Task: estimate the TASK result for Ga3As2Sb in P31m.
Answer: theoretical smallest direct gap 0.535 eV

Q: What does HSEsol give for Cd2Hg2ZnS5 in I-4m2?
A: The theoretical smallest direct gap is 1.375 eV.

Q: What does HSE06 hybrid DFT give for the (0001) BiNa3 surface in No. 165 (14.4 Å film)?
A: The theoretical smallest direct gap is 0.412 eV.
Experiment gives BiNa3 (6-layer polytype, P63/mmc) a band gap of 0.07 eV (film, 4 layers, 4.5 K, scanning tunnelling spectroscopy).

Q: What does HISS+SOC give for LaBiO3 in P21/c?
A: The theoretical smallest direct gap is 2.881 eV.

Q: What does TASK give for the (100) AgNa2Cl3 surface in No. 139 (7.8 Å film)?
A: The theoretical smallest direct gap is 4.205 eV.

Q: What does HSE06 hybrid DFT give for ZnCd4O5 in No. 160?
A: The theoretical smallest direct gap is 1.073 eV and the harmonic average of the effective mass of holes over crystal directions is 0.549 m_e.
In the lab, Cd0.8Zn0.2O (alloy, Fm-3m) shows an optical gap of 2.52 eV (film, Optical gap).

Q: What does HISS give for the (010) surface of BaCu2Sb2Se6 in P-1 (20.4 Å film)?
A: The theoretical smallest direct gap is 1.653 eV.

Q: What does HISS give for the (010) surface of K2SrCd2O4 in C2/m (5.6 Å film)?
A: The theoretical smallest direct gap is 3.342 eV.

Task: estimate the DFT-LDA result for the (11-20) surface of Al4P3As in P3m1 (3.9 Å film).
Answer: theoretical smallest direct gap 2.284 eV

Q: What does HISS+SOC give for a sheet of Mo5S3Se7 in Cm (1 layer)?
A: The theoretical smallest direct gap is 1.896 eV.

Q: What does HSE06+D3 give for an isolated sheet of WSTe in No. 51 (2 layers)?
A: The theoretical smallest direct gap is 1.691 eV.

Task: estimate the r2SCAN meta-GGA result for CdCu2SiS2Se2 in No. 42.
Answer: theoretical smallest direct gap 1.097 eV